Computed values

Compound, Symmetry, Case, Method, Remark, Result, observed
triclinic LiBe(SO4)F, P-1, -, HSE06, -, theoretical E_gap 8.5 eV, -
tetragonal CuFeO2, I-4m2, -, r2SCAN, -, net magnetization 0.0 μ_B/atom, "CuFeO2 (delafossite, rhombohedral, R-3m): saturation moment per atom 1.25 μB (powder, in a saturating field, 8 K, pulsed-field magnetization)"
MoO3, P4/nmm, -, HSE06, -, theoretical E_gap 0.8 eV, MoO3 (Pnma): band gap 2.9 eV (direct)
monoclinic BiSCl, P21/m, -, r2SCAN+rVV10, -, net magnetization 0.0 μ_B/atom, -
orthorhombic Sr4CaSb4, Cmce, -, HSE06, -, theoretical direct band gap 0.91 eV, -
orthorhombic LiEuCl3, Pnma, -, r2SCAN, the magnetic order is undecided, highest magnetic moment on any atom 6.88 μB; saturation magnetisation μ_0M_s 0.73 T; ferromagnetic stabilization energy relative to the lowest competing magnetic order 0.0 meV per magnetic atom, -
tetragonal LiAuO2, I4122, -, PBE, -, mass density 8.02 g cm⁻³; E_coh 3.64 eV atom⁻¹, -
hexagonal CaEu2Te3, P6322, -, "r2SCAN+U, with Eu²⁺ and U = 5 eV", -, r2SCAN+U energy of the lowest unoccupied 4f state 9.3 eV; top of the occupied 4f states (r2SCAN+U) -1.0 eV, -
trigonal SrAlSiH, P3m1, -, r2SCAN+rVV10, -, mass density 3.15 g cm⁻³; formation energy with respect to competing phases -57 meV per atom; E_coh 3.75 eV atom⁻¹, -
orthorhombic AgHSe, Ama2, -, HSE06, -, theoretical direct band gap 1.29 eV, -
orthorhombic AuBr, Cmcm, -, HSE06, -, theoretical direct band gap 3.33 eV, -
monoclinic ZrSe2S, P21/m, -, HSE06, -, theoretical E_gap 1.4 eV, -
V, Im-3m, no spin, r2SCAN, -, enthalpy of formation 0.0 eV atom⁻¹, -
CsRbB11C, P4mm, -, r2SCAN, -, enthalpy of formation 0.0 eV atom⁻¹, -
monoclinic BaAg2PbS3, P2/m, -, HSE06, -, net magnetization 0.0 μ_B/atom, -
antiperovskite Co3SnC, Pm-3m, -, r2SCAN, -, net magnetization 0.6 μ_B/atom, -
orthorhombic Cs2PdI2Br2, Cmmm, -, r2SCAN+rVV10, -, theoretical E_gap 1.3 eV, -
orthorhombic AgInS2, -, -, TASK, -, theoretical E_gap 1.8 eV, "band gap 1.96 eV (orthorhombic, single crystal)"
monoclinic Mn2SnO6, C2/m, -, r2SCAN+U, -, volume 11 Å^3/atom, -
trigonal CsPbIO6, P312, -, r2SCAN+rVV10, -, compression modulus 49 GPa, -
KWSbO6, P4/nmm, -, r2SCAN, -, mass density 6.27 g cm⁻³; formation energy with respect to competing phases 108 meV per atom; E_coh 5.12 eV atom⁻¹, "KWSbO6 (pyrochlore-related, Fd-3m): density 5.4886 g/cm³ (powder, calculated from X-ray cell)"
monoclinic KLiCoO2, P21/c, -, r2SCAN, -, enthalpy of formation -1.5 eV atom⁻¹, -
KBe2F5, P31m, -, r2SCAN, -, enthalpy of formation -3.4 eV atom⁻¹, -
tetragonal LiSiBO4, I-4, -, r2SCAN, -, compression modulus 102 GPa, -